Simulation summary

[DFT-r2SCAN] Y9Al3SO2 (P-3m1): volume per atom = 22.8 Å3/atom
[DFT-PBEsol] V2Co3 (Cmcm): volume per atom = 11.1 Å3/atom
[DFT-PBEsol] Pb2Hg2SSe3 (P3m1): volume per atom = 32.2 Å3/atom
[CHGNet 0.3.0 (machine-learned potential)] Ni2In3 (P-3m1), +1.2% uniaxial strain along [0001]: volume per atom = 18.2 Å3/atom; vs expt.: unstrained Ni2In3 (P-3m1): volume 17.65 Å³/atom (diffraction)